Simulation summary

Formula, Symmetry, Functional, Remark, Result, expt.
zinc aluminate spinel, "Fd-3m, #227", BEEF-vdW, -, B_0 187 GPa, bulk modulus 211 GPa (polycrystal)
C15 NbCr2, Fd-3m, hybrid DFT (HSE06), -, lattice constant a 6.870 Å, a = 6.974 Å (diffraction)
RbTbSe2, "R-3m, #166", revTPSS, -, cell volume per atom 30.8 A^3/atom, "volume 30.37 Å³/atom (153 K, diffraction)"
1T-vanadium diselenide, -, MS2, -, cell volume per atom 21.8 A^3/atom, -
pyrochlore Y2Ti2O7, Fd-3m, revPBE, -, lattice constant a 10.217 Å, a = 10.089 Å (powder X-ray diffraction)
half-Heusler zirconium nickel tin, -, HSE06+D3, -, cell volume per atom 18.1 A^3/atom, volume 19.04 Å³/atom (diffraction)
Re3B, "Cmcm, #63", r2SCAN+rVV10, -, formation energy per atom -0.23 eV per atom, -
CuSiO3·H2O dioptase, -, DFT (r2SCAN), -, formation energy per atom -1.70 eV per atom, formation enthalpy -324.8 kcal/mol for CuSiO3(H2O) (dioptase)
hcp thallium metal, -, DFT (r2SCAN), -, cell volume per atom 30.1 A^3/atom, "volume 28.04 Å³/atom (5 K, diffraction)"
Cs2CdGe3Se8, P212121, r2SCAN0, -, formation energy per atom -0.81 eV per atom, -
K3Nb2AsSe11, "Cc, #9", r2SCAN+rVV10, -, cell volume per atom 27.6 A^3/atom, volume 27.76 Å³/atom (diffraction)
Ruddlesden-Popper Sr2TiO4, I4/mmm, HSE06+D3, "of the electrons alone, at long wavelengths", real part of the refractive index 2.06; optical anisotropy Δn 0.0281, -
hexagonal Laves phase YOs2, -, rVV10, -, lattice constant a 5.367 Å; unit-cell parameter c 8.940 Å, "a = 5.307, c = 8.79 Å (hexagonal Laves C14, MgZn2-type, 300 K, powder XRD)"
La4Cu6MnS10, P-1, optB88-vdW, -, cell volume per atom 19.5 A^3/atom, volume 19.36 Å³/atom (diffraction)
orthorhombic cesium lead tribromide, "Pnma, #62", DFT (LDA), it relaxed far from the starting structure, ion-clamped dielectric constant 4.86, -
L21 Pd2ZrIn, -, SCAN, -, lattice constant a 6.558 Å, "a = 6.536 Å (polycrystal, powder XRD)"
HfAu2, "I4/mmm, #139", DFT (r2SCAN), -, formation energy per atom -0.60 eV per atom, -
B1 lithium chloride, -, BLYP, -, low-frequency dielectric constant 28.1, static permittivity 11.3 (rock-salt)
Pd2In3, "P-3m1, #164", hybrid DFT (HSE06), -, lattice constant a 4.571 Å; unit-cell parameter c 5.543 Å, "a = 4.53, c = 5.5 Å (D5_13 type)"
CsCl-type TmAu, -, AM05, -, cell volume per atom 21.4 A^3/atom, volume 21.73 Å³/atom (diffraction)
alpha-CdSO4, Pmn21, "PET-OMATPES (a learned potential that was trained on r2SCAN), at its own relaxed structure and not DFT's", -, formation energy per atom -1.51 eV per atom, "formation enthalpy -933 kJ/mol (orthorhombic, 298 K)"
silver aluminium telluride (AgAlTe2), "I-42d, #122", LAK, -, cell volume per atom 32.5 A^3/atom, volume 29.31 Å³/atom (diffraction)
ferric oxychloride (FeOCl), "Pmmn, #59", HSEsol, -, Fe spin moment 3.90 μB, -
nickel(II) tungstate (NiWO4), "P2/c, #13", HSE06+D3, D3 may have made this false; in its own antiferromagnetic order, total magnetic moment per atom 0.00 μ_B/atom, -
KAsSe2, "Cc, #9", HSEsol, -, theoretical E_g 2.33 eV, -
marcasite-type RuSb2, Pnnm, HSE06+D3, -, lattice constant a 5.875 Å; unit-cell edge length b 6.592 Å; unit-cell parameter c 3.119 Å, "a = 5.951, b = 6.674, c = 3.179 Å (diffraction, on the paper's own axes)"
KAg2SbS4, "I-42m, #121", HSEsol, -, lattice constant a 6.744 Å; unit-cell parameter c 8.723 Å, "a = 6.886, c = 8.438 Å (crystal structure determination)"
ScPd, Pm-3m, DFT (r2SCAN), -, lattice constant a 3.294 Å, a = 3.283 Å (CsCl type)
barium nickel tungstate (Ba2NiWO6), "Fm-3m, #225", r2SCAN0, -, theoretical minimum direct band gap 5.79 eV, "band gap 3.2 eV (powder, UV-visible diffuse reflectance)"
spinel Yb2CdS4, -, revTPSS, -, Yb spin moment 0.62 μB, -
sillenite-type Bi12TiO20, -, hybrid DFT (HSE06), -, formation energy per atom -1.31 eV per atom, -
3C-silicon carbide, -, LAK, -, aggregate shear modulus 211 GPa; E_iso 480 GPa; Poisson coefficient ν in the isotropic approximation 0.138; c11 419 GPa; c12 122 GPa; c13 122 GPa, "shear modulus 192 GPa (zinc blende (3C, beta), quoted earlier experiment), Young's modulus 490 GPa (β, whisker), Poisson's ratio 0.2 (chemical vapour deposited), C11 395 GPa, C12 136 GPa (3C)"